- full-Heusler Cu<sub>2</sub>MnSn, ferromagnetic alignment: PBEsol volume per atom 14.4 Å³/atom [experiment: Cu2MnSn (Fm-3m): volume = 14.72 Å³/atom (diffraction)]
- O8 Ti1 Zr3 (space group P-43m), at p = 7.5 GPa: r²SCAN+rVV10 volume per atom 10.5 Å³/atom